DFT results

r2SCAN+rVV10 predicts that RbNb3O8 [No. 63] has a volume per atom of 15.4 Å³/atom. r2SCAN+rVV10 gives Li2Si4O9 [R3] a volume per atom of 13.8 Å³/atom. r²SCAN gives CaSiF6 [No. 146] a volume per atom of 12.8 Å³/atom. GGA-PBEsol predicts that Sr2PtGaGe2 [P-6m2] has a volume per atom of 24.1 Å³/atom. Measurements on CdGa2Te4 (I-4) find a volume of 31.32 Å³/atom (diffraction). r2SCAN+rVV10 gives CdGa2Te4 [No. 111] a volume per atom of 32.0 Å³/atom. r²SCAN gives WFeP2 [P63/mmc] (no spin) a volume per atom of 13.1 Å³/atom. r2SCAN+rVV10 predicts that ordered AgI0.5Cl0.5 [No. 156] has a volume per atom of 30.2 Å³/atom. r²SCAN predicts that BaInSn2 [No. 123] has a volume per atom of 30.8 Å³/atom. r2SCAN+U gives Li2NiCrO4 [No. 10] a volume per atom of 8.6 Å³/atom. r2SCAN+rVV10 predicts that Ba2ScHO3 [P4/nmm] has a volume per atom of 16.8 Å³/atom. r²SCAN predicts that Sm2LuV3O12 [No. 88] has a volume per atom of 12.0 Å³/atom. r2SCAN+rVV10 predicts that NaBiMo2O8 [No. 82] has a volume per atom of 13.0 Å³/atom. When Zn3In2S6 (P3m1) is measured, the volume is 22.29 Å³/atom (diffraction). r²SCAN gives Zn3In2S6 [P2/m] a volume per atom of 22.1 Å³/atom. r²SCAN gives Ti4H3 [No. 220] a volume per atom of 11.1 Å³/atom. HSE06+D3 gives CuInP2Se6 [No. 146] a volume per atom of 22.6 Å³/atom. r2SCAN+rVV10 gives HgTeO3 [No. 4] a volume per atom of 15.8 Å³/atom. GGA-PBEsol gives Ca5Y7Cu6Si6 [No. 164] a volume per atom of 24.2 Å³/atom. HSE predicts that MgBeAs4 [No. 22] has a volume per atom of 20.6 Å³/atom. In experiments on WS2 (R3m), the volume is 17.74 Å³/atom (diffraction). r2SCAN+rVV10 predicts that WS2 [No. 157] has a volume per atom of 18.5 Å³/atom. r²SCAN gives Lu3ScTe6 [No. 12] a volume per atom of 32.3 Å³/atom. r2SCAN+rVV10 predicts that Ti2O3(C2O4) [No. 10] has a volume per atom of 13.6 Å³/atom. GGA-PBEsol gives YFe2B2 [No. 139] a volume per atom of 11.8 Å³/atom. r²SCAN gives ZnScAlO4 [No. 160] a volume per atom of 10.8 Å³/atom. r²SCAN predicts that Li2CaCu2As2 [No. 166] has a volume per atom of 16.8 Å³/atom.